Q: What does r²SCAN give for HgCd5S6 (space group Pm)?
A: The calculated widest gap near the Fermi level is 1.141 eV and the calculated gap between filled and empty levels is 1.141 eV.

Task: estimate the DFT-LDA result for the point defect Au_Sn (3-fold site) in Sn2SiS4 (space group P21/c) (1 out of 8).
Answer: calculated widest gap near the Fermi level 1.037 eV and calculated gap between filled and empty levels 0.000 eV
Experimentally, undoped Sn2SiS4 (monoclinic, P21/c) has a band gap of 2.0 eV.

Task: estimate the HSE06@PBE result for the point defect V_S× (next to 3 Cd and 1 Hg) in ZnHgCdS3 (space group P3m1) ((0001) biaxial strain ε = +2% (indexed on the ordered crystal's axes), 24 atoms per cell).
Answer: calculated widest gap near the Fermi level 1.915 eV and calculated gap between filled and empty levels 1.915 eV

Task: estimate the PBE0@PBE result for the point defect O_i× in GaAlIn2O6 (space group R3) (40 atoms/cell).
Answer: calculated widest gap near the Fermi level 4.407 eV and calculated gap between filled and empty levels 4.407 eV

Task: estimate the GGA-PBE result for a neutral Zr-on-Ti antisite (site 2 of 2) in HfZrTi2O8 (space group I-4m2) (36-atom cell).
Answer: calculated widest gap near the Fermi level 3.611 eV and calculated gap between filled and empty levels 3.611 eV

Task: estimate the HSE06@PBE result for the point defect V_Se× (next to 4 Zn) in ZnCdSSe (space group P3m1) (36 atoms/cell).
Answer: calculated widest gap near the Fermi level 1.644 eV and calculated gap between filled and empty levels 1.644 eV
Experiment gives Cd0.5Zn0.5S0.5Se0.5 (wurtzite, P63mc) a band gap of 2.43 eV (film, 300 K, optical transmission).

Task: estimate the PBE0 result for the point defect P_C in Al2CO (space group P-6m2) (1 out of 8) (remark: doubtful).
Answer: calculated widest gap near the Fermi level 1.354 eV

Task: estimate the LAK result for AlSc2YN4 (space group Cm).
Answer: calculated widest gap near the Fermi level 1.046 eV and calculated gap between filled and empty levels 1.046 eV

Task: estimate the TPSS result for a neutral F interstitial in Sn2GeSi3N8 (space group Imm2) (28-atom cell).
Answer: calculated widest gap near the Fermi level 1.407 eV and calculated gap between filled and empty levels 0.000 eV

Task: estimate the HSE result for AlGa2P3 (space group P3m1).
Answer: calculated widest gap near the Fermi level 2.226 eV and calculated gap between filled and empty levels 2.226 eV

Q: What does HSE06@PBE give for the point defect V_Al× (site 2 of 2) in Al2Ga2InN5 (space group Cm) (30 atoms/cell)?
A: The calculated widest gap near the Fermi level is 0.979 eV, the calculated gap between filled and empty levels is 0.884 eV, the net spin moment of the cell is 3 μB and the largest spin moment on one atom is 0.258 μB.

Task: estimate the GGA-PBE result for Fe substituting for Mo (next to 3 S, 2 Se and 1 Te) in a sheet of Mo2S2SeTe (8.33% Fe).
Answer: calculated widest gap near the Fermi level 0.357 eV and calculated gap between filled and empty levels 0.245 eV

Q: What does HSE06@PBE give for Ga4PAs3 (space group R3m)?
A: The calculated widest gap near the Fermi level is 1.543 eV and the calculated gap between filled and empty levels is 1.543 eV.
As measured, Ga4PAs3 (alloy, F-43m) has a band gap of 1.72 eV (film, photoluminescence).

Q: What does HSE give for Ge3SiO8 (space group Pmmm)?
A: The calculated widest gap near the Fermi level is 4.358 eV and the calculated gap between filled and empty levels is 4.358 eV.

Task: estimate the HSEsol result for SnSi5C6 (space group P3m1).
Answer: calculated widest gap near the Fermi level 1.460 eV and calculated gap between filled and empty levels 1.460 eV

Q: What does HSE06@PBE give for the point defect Si_Hf (site 2 of 2) in ZrHf3O8 (space group I-42m) (1 out of 6)?
A: The calculated widest gap near the Fermi level is 6.086 eV and the calculated gap between filled and empty levels is 6.086 eV.

Task: estimate the PBE+D3(BJ) result for a neutral O interstitial in SnSiO4 (space group Pc) (24-atom cell).
Answer: calculated widest gap near the Fermi level 2.188 eV and calculated gap between filled and empty levels 2.188 eV

Task: estimate the HSE06+D3(BJ) result for the point defect Se_Te× (site 4 of 5) in Sb6SeTe8 (space group Cm) (30 atoms/cell).
Answer: calculated widest gap near the Fermi level 0.462 eV and calculated gap between filled and empty levels 0.462 eV

Task: estimate the GGA-PBE result for MoWTe4 (space group P-3m1).
Answer: calculated widest gap near the Fermi level 0.721 eV and calculated gap between filled and empty levels 0.721 eV

Task: estimate the DFT-LDA result for Zn5MgO6 (space group P3m1).
Answer: calculated widest gap near the Fermi level 1.107 eV and calculated gap between filled and empty levels 1.107 eV

Q: What does DFT-LDA give for the point defect Sb_Te× in BiSbSe2Te (space group R3m) (35 atoms/cell)?
A: The calculated widest gap near the Fermi level is 0.573 eV and the calculated gap between filled and empty levels is 0.000 eV.
Measurements on undoped BiSbSe2Te (alloy, R-3m) find a band gap of 0.26 eV (5 K, onset of infrared transmittance).

Q: What does GGA-PBE give for the point defect Sn_Ta (site 2 of 2) in Ta2LiNaO6 (space group R3) (1 out of 8)?
A: The calculated widest gap near the Fermi level is 3.137 eV and the calculated gap between filled and empty levels is 0.000 eV.

Task: estimate the r²SCANh result for WMoSSe3 (space group P3m1).
Answer: calculated widest gap near the Fermi level 1.339 eV and calculated gap between filled and empty levels 1.339 eV

Q: What does GGA-PBEsol give for SnGeSSe (space group R3m)?
A: The calculated widest gap near the Fermi level is 0.364 eV.